We ran MACE-MPA-0 (machine-learned potential) on MnCoO2 (I41/amd) and found that its average volume per atom is 11.0 Å³ per atom. We ran PET-OMat-S (machine-learned potential) on MnO (R-3m) (-1.5% biaxial strain in the (0001) plane) and found that its average volume per atom is 11.3 Å³ per atom. Experiment gives unstrained MnO (Fm-3m) a volume of 10.98 Å³/atom (diffraction). We ran LDA on YScAlN3 (Imm2) (+3.6% uniaxial strain along [001]) and found that its average volume per atom is 11.4 Å³ per atom. When BaSrHf2O6 (Fm-3m) is calculated with r2SCAN, the average volume per atom is 14.1 Å³ per atom. When TaNbC2 (P-6m2) ((0001) biaxial strain, ε = -1.5%) is calculated with PBE, the average volume per atom is 11.3 Å³ per atom. When Cs2BrCl (P4/mmm) is calculated with PBEsol, the average volume per atom is 36.0 Å³ per atom. When Ca3Mg3N4 (P2/m) is calculated with PET-OMat-S (machine-learned potential), the average volume per atom is 16.2 Å³ per atom. When PdNiGe2 (Pmn21) (-1% uniaxial strain along [001]) is calculated with PBEsol, the average volume per atom is 14.5 Å³ per atom. When InCuO (Pma2) is calculated with SevenNet-0 (machine-learned potential), the average volume per atom is 17.4 Å³ per atom. We ran r2SCAN on HfZrH4 (Imma) (remark: doubtful: the cells may differ in a second way, such as a distortion that only some of them made, so their differences needn't come from the stated change) and found that its average volume per atom is 8.9 Å³ per atom. When Ti2NbTaSi8 (Pmm2) is calculated with PBE, the average volume per atom is 14.7 Å³ per atom. When LaAgV2O6 (P4/mmm) is calculated with PBE, the average volume per atom is 11.4 Å³ per atom. When TiO2 (P42/nmc) is calculated with PBE, the average volume per atom is 10.2 Å³ per atom. When TiO2 (P42/mnm) is measured, the volume is 10.40 Å³/atom (diffraction). When Co3AgCuIn (P-6m2) (external pressure of 2.5 GPa) is calculated with PBEsol, the average volume per atom is 13.1 Å³ per atom. We ran Stillinger-Weber (force field) on CdZn4S5 (R3m) and found that its average volume per atom is 20.7 Å³ per atom. When Sc8Zr3Fe4 (Fm-3m) is calculated with PBE, the average volume per atom is 19.1 Å³ per atom. When willemite-II Si3N4 (I-43d) ((001) biaxial strain, ε = +3%) is calculated with GFN1-xTB (tight binding), the average volume per atom is 10.7 Å³ per atom. In experiments on unstrained Si3N4 (P63/m), the volume is 10.42 Å³/atom (diffraction). When ZrHfN2 (P4/mmm) is calculated with r2SCAN, the average volume per atom is 11.8 Å³ per atom. We ran PBE+D3(BJ) on Se (P3121) (at 1 GPa) and found that its average volume per atom is 23.3 Å³ per atom. As measured, Se (P3121) at ambient pressure has a volume of 27.26 Å³/atom (diffraction). When BaSrRu2O6 (Amm2) is calculated with PBEsol, the average volume per atom is 12.4 Å³ per atom. We ran rigid-ion Morse (force field) on cubic BaSnO3 (initially R3m) and found that its average volume per atom is 14.0 Å³ per atom. Experiment gives BaSnO3 (Pm-3m) a volume of 13.87 Å³/atom (diffraction). When Sn3SiO8 (Cmmm) ((100) biaxial strain, ε = +1%) is calculated with rigid-ion Morse (force field), the average volume per atom is 11.1 Å³ per atom. We ran PBEsol on Sr3Co2O5Cl2 (I4/mmm) ((001) biaxial strain, ε = -2%) and found that its average volume per atom is 14.4 Å³ per atom. Experiment gives unstrained Sr3Co2O5Cl2 (I4/mmm) a volume of 15.06 Å³/atom (diffraction). We ran PBE on TiNbN2 (P4/mmm) and found that its average volume per atom is 10.4 Å³ per atom. We ran BKS (force field) on SiO2 (Pccn) and found that its average volume per atom is 13.6 Å³ per atom. Measurements on SiO2 (P3121) find a volume of 12.58 Å³/atom (diffraction). When InMnF4 (P-43m) is calculated with PBEsol, the average volume per atom is 18.0 Å³ per atom. When face-centered cubic Pt (external pressure of 10 GPa) is calculated with EAM (force field), the average volume per atom is 14.6 Å³ per atom. In the lab, Pt (Fm-3m) at ambient pressure shows a volume of 15.09 Å³/atom (diffraction). When Nb4BPO2 (P-3m1) is calculated with SevenNet-l3i5 (machine-learned potential), the average volume per atom is 12.4 Å³ per atom. When tetragonal SrC2 (I4/mmm) (-1.5% uniaxial strain along [110]) is calculated with PBEsol, the average volume per atom is 18.5 Å³ per atom. Experimentally, unstrained SrC2 (I4/mmm) has a volume of 19.09 Å³/atom (diffraction). When NbMoCN (R3m) is calculated with PBE, the average volume per atom is 10.8 Å³ per atom. When anatase-type ZrO2 (I41/amd) is calculated with r2SCAN, the average volume per atom is 14.4 Å³ per atom. Experimentally, ZrO2 (P21/c) has a volume of 11.70 Å³/atom (diffraction). When CdMnSe2 (P3m1) is calculated with SevenNet-l3i5+D3(BJ) (machine-learned potential), the average volume per atom is 26.8 Å³ per atom.